DFT (PBEsol) predicts that Cu3Ni [Pm-3m, cubic] has a volume of 11 Å³ per atom.
r2SCAN+D3(BJ) predicts that rock-salt NaBr [Fm-3m] has a volume of 26 Å³ per atom. Experiment gives it a volume of 26.65 Å³/atom (305 K, diffraction).
r2SCAN meta-GGA predicts that InMg3 [P63/mmc, hexagonal] has a volume of 22 Å³ per atom.
DFT (PBEsol) predicts that yttrium orthotantalate [I-4m2, tetragonal] has a volume of 15 Å³ per atom. In the lab, YTaO4 (P2/c) shows a volume of 12.22 Å³/atom (diffraction).
MACE-MPA-0+D3(BJ) (machine-learned potential) predicts that HSeY [P-6m2, hexagonal] (+0.8% uniaxial strain along [11-20]) has a volume of 16 Å³ per atom.
DFT (PBEsol) gives A15 CoV3 a volume of 12 Å³ per atom.
DFT (PBEsol) gives rock-salt LiBr [Fm-3m] a volume of 20 Å³ per atom. Experiment gives LiBr (Fm-3m) a volume of 20.81 Å³/atom (diffraction).
PET-OMAD-S (machine-learned potential) gives GaAl2PSb2 [P3m1] a volume of 26 Å³ per atom.
PET-OMAD-S (machine-learned potential) predicts that MgAgSn [F-43m] has a volume of 22 Å³ per atom.
PET-OMAD-S (machine-learned potential) gives Lu3PbC [Pm-3m] a volume of 21 Å³ per atom.
DFT-LDA gives Al3AsP2 [P3m1, trigonal] a volume of 21 Å³ per atom.
PET-OMat-S (machine-learned potential) predicts that Zn2STe [P3m1] has a volume of 25 Å³ per atom.
PET-MAD-S 1.6 (machine-learned potential) predicts that KNaF2 [P4/mmm] has a volume of 16 Å³ per atom.
DFT (PBEsol) gives delta-tungsten mononitride [P-6m2, hexagonal] a volume of 10 Å³ per atom. Experimentally, it has a volume of 10.23 Å³/atom (diffraction).
PET-MAD-S 1.6 (machine-learned potential) gives GeSiSn2 [P-4m2, tetragonal] (+3% uniaxial strain along [001]) a volume of 28 Å³ per atom.
PET-OMAD-S (machine-learned potential) gives AgGaPtRu [F-43m, cubic] a volume of 15 Å³ per atom.
PET-MAD-S 1.6 (machine-learned potential) predicts that AlBN2 [P3m1, trigonal] has a volume of 8 Å³ per atom.
PW91 gives gold (+2% biaxial strain in the (001) plane) a volume of 18 Å³ per atom. In experiments on unstrained Au (Fm-3m), the volume is 16.88 Å³/atom (293 K, diffraction).
DFT (PBEsol) predicts that calcium subnitride [R-3m, rhombohedral] (+1.5% biaxial strain in the (0001) plane) has a volume of 24 Å³ per atom. When unstrained Ca2N (R-3m) is measured, the volume is 24.02 Å³/atom (298 K, diffraction).
DFT (PBEsol) gives CNNbZr [P3m1, trigonal] a volume of 11 Å³ per atom.
PET-OMAD-S (machine-learned potential) gives AlGaN2 [R3m, rhombohedral] a volume of 11 Å³ per atom.
MACE-MPA-0+D3(BJ) (machine-learned potential) gives ClCsO3 [R3m, rhombohedral] a volume of 20 Å³ per atom. When it is measured, the volume is 19.67 Å³/atom (298 K, diffraction).
MACE-MPA-0 (machine-learned potential) gives CsCl-type RhY a volume of 20 Å³ per atom. As measured, it has a volume of 19.77 Å³/atom (diffraction).
WC gives C2TaW [P-6m2, hexagonal] a volume of 11 Å³ per atom.
r2SCAN meta-GGA predicts that KO2Sc [R-3m, rhombohedral] has a volume of 14 Å³ per atom.
PET-OMAD-S (machine-learned potential) gives Ti2InC [P63/mmc] (at 5 GPa) a volume of 14 Å³ per atom.
DFT (PBEsol) predicts that hR3-calcium disilicide (at 2 GPa) has a volume of 21 Å³ per atom. Experimentally, CaSi2 (P-3m1) at ambient pressure has a volume of 22.25 Å³/atom (diffraction).
r2SCAN meta-GGA gives beta-LiAl [Fd-3m] (at 5 GPa) a volume of 15 Å³ per atom.
r2SCAN+D3(BJ) predicts that rock-salt strontia [Fm-3m, cubic] (at 12 GPa) has a volume of 15 Å³ per atom. Experimentally, SrO (Fm-3m) at ambient pressure has a volume of 14.99 Å³/atom (diffraction).
DFT (PBE) predicts that AsIn2N [P-4m2, tetragonal] has a volume of 22 Å³ per atom.
PET-MAD-S 1.6 (machine-learned potential) gives F6PdRb2 [Fm-3m, cubic] a volume of 17 Å³ per atom. In the lab, it shows a volume of 17.48 Å³/atom (diffraction).
PET-OMAD-S (machine-learned potential) predicts that K4BeP2 [R-3m] has a volume of 31 Å³ per atom. As measured, K4BeP2 (R-3m) has a volume of 32.36 Å³/atom (diffraction).